{"compound": "NiAs-type chromium monoantimonide", "method": "r2SCAN meta-GGA", "net magnetic moment μ [Bohr magnetons per atom]": 1.55}
{"compound": "La2Mn2O3Se2", "space_group": "I4/mmm", "system": "spins ferromagnetic", "method": "GGA-PBE", "net magnetic moment μ [Bohr magnetons per atom]": 1.08}
{"compound": "MnCoPd3Cu3", "space_group": "Pmm2", "method": "GGA-PBE", "net magnetic moment μ [Bohr magnetons per atom]": 0.87}
{"compound": "NiFe", "space_group": "P4mm, no. 99", "system": "Cmm2 starting geometry", "method": "GGA-PBE", "net magnetic moment μ [Bohr magnetons per atom]": 1.59, "observed": "Fe0.5Ni0.5 (alloy, Fm-3m): saturation moment per atom 1.65 μB (magnetisation)"}
{"compound": "MnFeNi2", "space_group": "Pmmm, no. 47", "method": "PW91", "net magnetic moment μ [Bohr magnetons per atom]": 0.00}
{"compound": "Mn6FeNi7", "space_group": "P4/mmm, no. 123", "system": "-3% (001) biaxial strain", "method": "PW91", "net magnetic moment μ [Bohr magnetons per atom]": 2.16}
{"compound": "InCrO3", "space_group": "Pna21, no. 33", "system": "+2.4% biaxial (100) strain at constant perpendicular cell length", "method": "PW91", "net magnetic moment μ [Bohr magnetons per atom]": 0.60}
{"compound": "MnCu3", "space_group": "Cmmm, no. 65", "method": "GGA-PBE", "remark": "not the ground state", "net magnetic moment μ [Bohr magnetons per atom]": 0.88}
{"compound": "IrCo5", "space_group": "Amm2, no. 38", "system": "external pressure of 6 GPa", "method": "r²SCAN+rVV10", "net magnetic moment μ [Bohr magnetons per atom]": 1.58}
{"compound": "NiBrI", "space_group": "R3m, no. 160", "system": "+1.5% (0001) biaxial strain", "method": "GGA-PBE", "net magnetic moment μ [Bohr magnetons per atom]": 0.00}
{"compound": "CuCrS2 (copper chromium disulfide)", "space_group": "R3m, no. 160", "system": "+3% (0001) biaxial strain", "method": "DFT-LDA", "net magnetic moment μ [Bohr magnetons per atom]": 0.75}
{"compound": "Mn5GeSi2", "space_group": "Amm2", "method": "GGA-PBE", "net magnetic moment μ [Bohr magnetons per atom]": 1.51}